When hexagonal SrAuSb in P6_3/mmc, #194 is calculated with DFT-LDA, the average volume per atom is 26 Å³/atom. Measurements on it find a volume of 27.40 Å³/atom (diffraction).
When KF in Fm-3m (-1.5% biaxial strain in the (001) plane) is calculated with PW91, the average volume per atom is 19 Å³/atom. As measured, unstrained KF (Fm-3m) has a volume of 19.11 Å³/atom (diffraction).
When antifluorite Li2Te is calculated with GGA-PBEsol, the average volume per atom is 22 Å³/atom. In experiments on it, the volume is 22.93 Å³/atom (diffraction).
When rock-salt CsCl is calculated with GGA-PBEsol, the average volume per atom is 41 Å³/atom. Measurements on it find a volume of 43.24 Å³/atom (diffraction).
When CaNi2P2 in I4/mmm is calculated with PET-OMat-S (machine-learned potential), the average volume per atom is 14 Å³/atom.
We ran RPBE on tetragonal Sn2GeSi in P-4m2, #115 ([001] axis strained uniaxially by +1%) and found that its average volume per atom is 30 Å³/atom.
When tetragonal CaC2 in I4/mmm, #139 is calculated with optB88-vdW, the average volume per atom is 16 Å³/atom. Experiment gives CaC2 (P-1) a volume of 16.32 Å³/atom (diffraction).
When wurtzite InN (5 GPa) is calculated with r²SCAN+D3(BJ), the average volume per atom is 15 Å³/atom. Measurements on InN (P63mc) at ambient pressure find a volume of 15.39 Å³/atom (diffraction).
We ran r2SCAN meta-GGA on rock-salt SrS (-0.75% (001) biaxial strain) and found that its average volume per atom is 27 Å³/atom. Experiment gives unstrained SrS (Fm-3m) a volume of 27.14 Å³/atom (diffraction).
We ran r2SCAN meta-GGA on cubic AlSb and found that its average volume per atom is 30 Å³/atom. In the lab, it shows a volume of 28.86 Å³/atom (diffraction).
We ran PET-OMAD-S (machine-learned potential) on Ca2Bi in I4/mmm and found that its average volume per atom is 32 Å³/atom. When it is measured, the volume is 30.71 Å³/atom (diffraction).
We ran PET-MAD-S 1.6 (machine-learned potential) on beta-Sn in I4_1/amd, #141 (1.5 GPa) and found that its average volume per atom is 27 Å³/atom. Experimentally, Sn (I41/amd) at ambient pressure has a volume of 27.06 Å³/atom (298 K, diffraction).